At the MACE-MPA-0 (machine-learned potential) level, FeB-type titanium monosilicide (Pnma) (under biaxial strain of +1% in the (100) plane) shows an average volume per atom of 14.9 A^3/atom.
At the vdW-DF-C09 level, CsBrF6 (R-3) shows an average volume per atom of 16.8 A^3/atom. In the lab, it shows a volume of 17.48 Å³/atom (diffraction).
At the PET-OMat-S (machine-learned potential) level, Pb2SnCGe2 (I-4m2) shows an average volume per atom of 27.3 A^3/atom.
At the DFT-PBE level, plattnerite (lead dioxide) (ε_[001] = -2%, uniaxial) shows an average volume per atom of 14.8 A^3/atom. Measurements on unstrained PbO2 (P42/mnm) find a volume of 13.88 Å³/atom (diffraction).
At the DFT-r2SCAN level, double perovskite MoNiBa2O6 (Fm-3m) (remark: not the ground state) shows an average volume per atom of 13.0 A^3/atom. In the lab, it shows a volume of 13.03 Å³/atom (diffraction).
According to DFT (LDA), NaFeO2 (R-3m) (no spin) has an average volume per atom of 9.0 A^3/atom. In experiments on NaFeO2 (Pna21), the volume is 13.60 Å³/atom (diffraction).
According to DFT-PBE, ZrSnO3 (Pm-3m) has an average volume per atom of 14.7 A^3/atom.
According to DFT-r2SCAN, ScTaO4 (scandium tantalate) (C2/c) has an average volume per atom of 11.0 A^3/atom.
At the DFT-r2SCAN level, SrGeTeS6 (P312) shows an average volume per atom of 24.9 A^3/atom.
At the DFT-PBEsol level, YNbO4 (yttrium niobate) (P21) (ε_[001] = +2.25%, uniaxial) shows an average volume per atom of 11.9 A^3/atom. In experiments on unstrained YNbO4 (C2/c), the volume is 12.36 Å³/atom (diffraction).
According to PET-OMat-S (machine-learned potential), Ga3PbCo3Mn (R3) (under biaxial strain of -1% in the (0001) plane) (remark: doubtful: it relaxed to a cell whose proportions differ from the given one's by over 8%) has an average volume per atom of 14.6 A^3/atom.
At the PET-MAD-S 1.6 (machine-learned potential) level, Ag2FI (R-3m) (remark: doubtful: it relaxed to a cell whose proportions differ from the given one's by over 8%) shows an average volume per atom of 20.5 A^3/atom.
At the DFT-PBE level, Mg3Zn2O5 (C2/m) (-1.6% biaxial strain in the (001) plane) shows an average volume per atom of 9.6 A^3/atom.
According to DFT-PBEsol, NiCoRuGe6 (C2/m) has an average volume per atom of 15.4 A^3/atom.
According to PBE+D3(BJ), NbW3S4Se4 (P-6m2) has an average volume per atom of 18.9 A^3/atom.
According to MEAM (force field), NiCoFeMn (Pmm2) has an average volume per atom of 11.5 A^3/atom.
At the RPBE level, Mo (molybdenum) shows an average volume per atom of 16.1 A^3/atom. In the lab, it shows a volume of 15.57 Å³/atom (diffraction).
At the DFT-PBE level, SnPbSr2O6 (P4/mmm) shows an average volume per atom of 15.1 A^3/atom.
According to DFT-PBEsol, Na2IrO3 (sodium iridate) (C2/m) (ε_[010] = -1.2%, uniaxial) has an average volume per atom of 11.2 A^3/atom.
According to DFT-PBEsol, SrHfO3 (Amm2) (remark: doubtful) has an average volume per atom of 13.7 A^3/atom.
At the vdW-DF-cx level, Ge2OF2 (C2/m) shows an average volume per atom of 15.6 A^3/atom.
According to RPBE+U, BeCdSSe (P3m1) has an average volume per atom of 22.2 A^3/atom.
According to PBE+D3(BJ), Zn4AsI5 (I4/mmm) has an average volume per atom of 30.0 A^3/atom.
At the PBE+D3(BJ) level, Ca2PI (R-3m) (ε_[11-20] = +2.4%, uniaxial) shows an average volume per atom of 28.8 A^3/atom. In the lab, unstrained Ca2PI (R-3m) shows a volume of 29.75 Å³/atom (diffraction).
At the PET-MAD-S 1.6 (machine-learned potential) level, ZrWSi (P-62m) (at 3 GPa) shows an average volume per atom of 16.5 A^3/atom.
According to DFT (LDA), WTa6Ge7 (C2/m) has an average volume per atom of 17.0 A^3/atom.
According to SevenNet-l3i5 (machine-learned potential), B3P2Sb (Cmc21) has an average volume per atom of 13.7 A^3/atom.
At the DFT-PBEsol level, HfNbO4 (Pc) shows an average volume per atom of 11.0 A^3/atom.
At the MEAM (force field) level, Mg (magnesium) (Fm-3m) shows an average volume per atom of 23.2 A^3/atom. When Mg (P63/mmc) is measured, the volume is 23.24 Å³/atom (diffraction).
At the SevenNet-l3i5+D3(BJ) (machine-learned potential) level, AuK2F5 (Cmcm) shows an average volume per atom of 21.5 A^3/atom.
At the DFT-PBEsol level, PtSi (platinum silicide) (P213) shows an average volume per atom of 14.8 A^3/atom. Measurements on PtSi (Pnma) find a volume of 14.95 Å³/atom (diffraction).
At the DFT (LDA) level, vacancy-ordered double perovskite cesium hexachloroplumbate(IV) (Fm-3m) (P = 3 GPa) shows an average volume per atom of 25.6 A^3/atom. In the lab, Cs2PbCl6 (Fm-3m) at ambient pressure shows a volume of 31.39 Å³/atom (diffraction).